We ran DFT-r2SCAN on YbBe2As2 in P-3m1 and found that its G is 52.6 GPa and its modulus of elasticity is 129 GPa.

When Na3Pt4Ge4 in I-43m is calculated with DFT-r2SCAN, the G is 30 GPa and the modulus of elasticity is 81 GPa.

When HfRuSi in P-62m is calculated with DFT-r2SCAN, the G is 115.9 GPa and the modulus of elasticity is 295 GPa.

We ran DFT-PBE on C40 NbSi2 in P6422 and found that its G is 141 GPa and its modulus of elasticity is 333 GPa. Experiment gives it a shear modulus of 153.2 GPa (single crystal, resonant ultrasound spectroscopy) and a Young's modulus of 362 GPa.

When scheelite hafnium germanate is calculated with DFT-r2SCAN, the G is 104 GPa and the modulus of elasticity is 272 GPa.

When ZrOsTe in F-43m is calculated with DFT-r2SCAN, the G is 73 GPa and the modulus of elasticity is 191 GPa.

We ran r2SCAN+rVV10 on RbNa3Pt2C4 in P21/m and found that its G is 23 GPa and its modulus of elasticity is 61 GPa.

We ran r2SCAN+rVV10 on Na2AuAs in Cmcm and found that its G is 19 GPa and its modulus of elasticity is 49 GPa.

We ran r2SCAN+rVV10 on Eu2IBrF2 in P4mm and found that its G is 22 GPa and its modulus of elasticity is 54 GPa.

We ran DFT-r2SCAN on BaInGeH in P3m1 and found that its G is 32.7 GPa and its modulus of elasticity is 78 GPa.

We ran DFT-PBE on Ni6Ga2B in Fm-3m and found that its G is 51 GPa and its modulus of elasticity is 139 GPa.

We ran DFT-r2SCAN on MgB2C2 in Pnma and found that its G is 106 GPa and its modulus of elasticity is 234 GPa.

We ran DFT-PBE on scheelite-type zirconium(IV) silicate and found that its G is 100 GPa and its modulus of elasticity is 261 GPa. Experiment gives ZrSiO4 (zircon, I41/amd) a shear modulus of 108.92 GPa (single crystal, 298 K, Hill average from single-crystal elastic constants, ultrasonic pulse) and a Young's modulus of 165 GPa (ceramic, 298 K).

We ran r2SCAN+rVV10 on AcZn2GeSi in I4mm and found that its G is 32 GPa and its modulus of elasticity is 84 GPa.

When TlCrSe2 in R3m is calculated with DFT-r2SCAN, the G is 27 GPa and the modulus of elasticity is 69 GPa.

We ran DFT-r2SCAN on GdNb3Mo2H4 in P4/mmm and found that its G is 63 GPa and its modulus of elasticity is 170 GPa.